DFT results

Q: What does PBEsol give for a (010)-oriented surface of In4P3As (Cm) (8.4 Å thick)?
A: The CBM depth below vacuum is 3.92 eV.

Task: estimate the PBE result for a freestanding sheet of NiTiCl6 (R3) (2-layer-thick film).
Answer: CBM depth below vacuum 5.60 eV

Task: estimate the PBE result for a (110)-oriented surface of zinc-blende AlP (F-43m) (5.8 Å thick).
Answer: CBM depth below vacuum 5.14 eV

Task: estimate the HSE06@PBE result for a (100)-oriented film of InGa2P2As (thickness: approx. 8 Å, indexing: ordered cell, substitution: Sb for outermost As).
Answer: CBM depth below vacuum 3.56 eV

Q: What does HSE06 give for a (11-20)-oriented surface of LuY2Ni3Sb3 (P3m1) (9.0 Å thick)?
A: The CBM depth below vacuum is 3.22 eV.

Q: What does PBEsol give for a (010)-oriented surface of HfZrO4 (Pmmn) (3.6 Å thick)?
A: The CBM depth below vacuum is 2.51 eV.

Task: estimate the PBE0@PBE result for a sheet of SnSSe (C2/m) (1 layer).
Answer: CBM depth below vacuum 4.67 eV

In the lab, HgTe (F-43m) shows an electron affinity of 5.5 eV.
Q: What does PBE give for a (10-10)-oriented surface of wurtzite HgTe (12.0 Å thick)?
A: The CBM depth below vacuum is 4.56 eV.

Task: estimate the revPBE+D3(BJ) result for a (11-20)-oriented surface of NaBiS2 (R-3m) (12.0 Å thick).
Answer: CBM depth below vacuum 3.01 eV

Experimentally, BaS (cubic, Fm-3m) has an electron affinity of 0.84 eV (800 K).
Q: What does revPBE+D3 give for a (110)-oriented surface of rock-salt BaS (Fm-3m) (20.2 Å thick)?
A: The CBM depth below vacuum is 1.21 eV.

Q: What does HSE06 give for the (11-20) surface of SnGe2S3 (P3m1) (3.8 Å film)?
A: The CBM depth below vacuum is 3.59 eV.

Q: What does LDA give for a (100)-oriented surface of GeSnO4 (Cmmm) (9.8 Å thick)?
A: The CBM depth below vacuum is 7.48 eV.

Q: What does PBEsol give for a (11-20)-oriented surface of Ga3AlN4 (P3m1) (6.4 Å thick)?
A: The CBM depth below vacuum is 4.07 eV.

Q: What does PBE give for the (001) surface of HfOS (P213) (11.3 Å film)?
A: The CBM depth below vacuum is 2.92 eV.

Q: What does LDA give for a freestanding sheet of PdSeO3 (P2_1/m) (2-layer-thick film)?
A: The CBM depth below vacuum is 4.45 eV.

Q: What does rVV10 give for a freestanding sheet of TiS3 (P2_1/m) (layer number N = 1)?
A: The CBM depth below vacuum is 5.20 eV.

When SrTe (Fm-3m) is measured, the electron affinity is 2.4 eV (temperature dependence of conductivity and thermionic emission).
Q: What does HSE06+D3(BJ) give for a (110)-oriented surface of B1 SrTe (9.4 Å thick)?
A: The CBM depth below vacuum is 2.25 eV.

Task: estimate the PBE+D3(BJ) result for a sheet of BiTeI (P3m1) (3 layers) (remark: doubtful).
Answer: CBM depth below vacuum 3.84 eV

When HfO2 (phase not stated) is measured, the electron affinity is 2.5 eV.
Q: What does HSE06@PBE give for a (001)-oriented surface of HfO2 (Pbca) (15.3 Å thick)?
A: The CBM depth below vacuum is 2.99 eV.

Q: What does HSEsol give for a (11-20)-oriented surface of Al2CS (R3m) (3.5 Å thick)?
A: The CBM depth below vacuum is 2.77 eV.

Q: What does PBE+D3(BJ)+SOC give for a freestanding sheet of Cd2AsI (P3m1) (layer number N = 1)?
A: The CBM depth below vacuum is 3.84 eV.

Task: estimate the HSE06@PBE result for a sheet of SnGeSb4Te8 (P2/m) (2 layers).
Answer: CBM depth below vacuum 4.06 eV

Q: What does PBE give for a (100)-oriented surface of Ga2AlPAs2 (I-4m2) (7.9 Å thick)?
A: The CBM depth below vacuum is 3.99 eV.

Task: estimate the PBE result for a freestanding sheet of SiSeS.
Answer: CBM depth below vacuum 3.22 eV

Task: estimate the PBE result for a (010)-oriented surface of SnSiO4 (Cmmm) (13.0 Å thick).
Answer: CBM depth below vacuum 5.86 eV

Q: What does r²SCAN+D3(BJ) give for a sheet of In2TeSe (R3m) (2 layers) (remark: doubtful)?
A: The CBM depth below vacuum is 4.11 eV.

As measured, ZnTe (zincblende, F-43m) has an electron affinity of 3.53 eV.
Q: What does PBEsol give for a (110)-oriented surface of zinc-blende ZnTe (19.3 Å thick)?
A: The CBM depth below vacuum is 3.60 eV.

Task: estimate the PBE+D3(BJ) result for a freestanding sheet of HfSSe (P3m1) (4-layer-thick film).
Answer: CBM depth below vacuum 5.08 eV

Task: estimate the PBE result for a (11-20)-oriented surface of CdInAlO4 (R3m) (8.4 Å thick).
Answer: CBM depth below vacuum 4.71 eV

Q: What does revTPSS give for a (100)-oriented surface of In2TeS (Pmn2_1) (8.4 Å thick)?
A: The CBM depth below vacuum is 4.33 eV.

In the lab, In2O3 (Ia-3) shows an electron affinity of 4.3 eV.
Task: estimate the PBE+D3(BJ) result for a (0001)-oriented surface of rhombohedral In2O3 (7.4 Å thick).
Answer: CBM depth below vacuum 5.22 eV

Task: estimate the PBEsol result for a (100)-oriented surface of AgO4I (I-42m) (7.8 Å thick).
Answer: CBM depth below vacuum 6.37 eV